{"formula": "TiCu3Al2", "sg": "P63/mmc", "xc": "r2SCAN", "energy of formation [eV per atom]": -0.28}
{"formula": "NiPdGe", "sg": "P4/nmm", "xc": "r2SCAN", "net moment [μB per atom]": 0.00}
{"formula": "CaDyNi4P4", "sg": "P4/mmm", "xc": "r2SCAN", "energy of formation [eV per atom]": -1.01}
{"formula": "LiNbO3-type ZnTiO3", "sg": "R3c", "xc": "r2SCANh", "net moment [μB per atom]": 0.00}
{"formula": "Zr10Al3Sb3", "sg": "P-62m", "xc": "r2SCAN+rVV10", "bulk modulus [GPa]": 116}
{"formula": "Ba4Hf3O10", "sg": "I4/mmm", "xc": "a search for hops corrected in HSE06 (with a learned potential, which alone relaxed some or all structures)", "remark": "here with no correction for the supercell's size", "migration barrier for O by vacancies in all three directions, by HSE06 [eV]": 1.78}
{"formula": "Co", "sg": "Fm-3m", "xc": "r2SCAN", "largest atomic moment [μB]": 1.95, "magnetisation [T]": 1.98, "size of the spin polarisation at Fermi level [%]": 59, "lead of parallel spins over the best other order [meV per magnetic atom]": 267, "experiment": "saturation magnetisation 1.759 T (γ); Co (cubic close-packed (fcc), nanocrystalline, Fm-3m): ordered moment 1.8 μB (film, 21.6 nm, for Co, 300 K, SQUID magnetometry)"}
{"formula": "wurtz-kesterite Li2ZnSnS4", "xc": "DD-r2SCANH with spin-orbit coupling", "theoretical band gap [eV]": 4.08, "experiment": "band gap 2.87 eV (powder, diffuse reflectance)"}
{"formula": "CuCd8In15Br32", "sg": "Cm", "case": "(021) surface", "xc": "r2SCAN", "surface energy [J/m²]": 0.13}
{"formula": "Ba2Si3O8", "sg": "P2_1", "xc": "HSE06", "theoretical least direct gap [eV]": 6.28, "theoretical band gap with spin-orbit coupling [eV]": 6.28}
{"formula": "ReAlGe", "sg": "I4mm", "case": "pair: Al Ge", "xc": "a learned potential, in random cells that it relaxed and DFT didn't", "ordering energy by a learned potential, in cells that it relaxed and DFT didn't [meV per atom]": 35}
{"formula": "Sr2NiTeO6", "sg": "P-1", "case": "(100) slab", "xc": "r2SCAN", "surface energy [J/m²]": 1.16}
{"formula": "antifluorite Rb2Se", "case": "(111) slab", "xc": "r2SCAN", "surface energy [J/m²]": 0.16}
{"formula": "Gd3Ga5O12", "sg": "Ia-3d", "case": "interstitial H", "xc": "r2SCAN", "volume that one added H atom takes up [Å³]": 7.6, "change of the cell's net moment with one H atom added [μB]": 0.03}
{"formula": "HfCoPt2", "sg": "P4/mmm", "xc": "r2SCAN", "shear modulus [GPa]": 115, "Young's modulus [GPa]": 294}
{"formula": "PrTiN2", "sg": "R-3m", "xc": "r2SCAN", "shear modulus [GPa]": 119, "Young's modulus [GPa]": 297}
{"formula": "LiNbWO6", "sg": "P-421m", "xc": "HSE06 (on a learned potential's structures, which DFT didn't relax again where its forces were small, with any size correction from that potential's own relaxations, and in HSE06's lattice)", "migration barrier for O by vacancies in all three directions, by HSE06 [eV]": 4.64}
{"formula": "Na3SF", "sg": "Pnma", "xc": "r2SCAN+rVV10", "energy of formation [eV per atom]": -1.92}
{"formula": "Ba2MgGe2O7", "sg": "P-421m", "xc": "r2SCAN+rVV10", "net moment [μB per atom]": 0.00}
{"formula": "MgZn4S5", "sg": "Cmc2_1", "xc": "r2SCAN", "net moment [μB per atom]": 0.00}
{"formula": "X1-Tb2SiO5", "xc": "r2SCAN", "energy of formation [eV per atom]": -3.66}
{"formula": "Sc5Sb2Se", "sg": "Pnma", "xc": "r2SCAN+rVV10", "volume [Å³ per atom]": 21.7}
{"formula": "C6H7NBrCl", "sg": "Pca2_1", "xc": "r2SCAN+rVV10", "depth of the self-trapped hole's level [eV]": 1.34, "hole self-trapping energy [eV]": 0.262}
{"formula": "argyrodite-type Ag8TiS6", "xc": "DD-RSH-CAM with r2SCAN's spin-orbit coupling", "theoretical band gap [eV]": 1.60}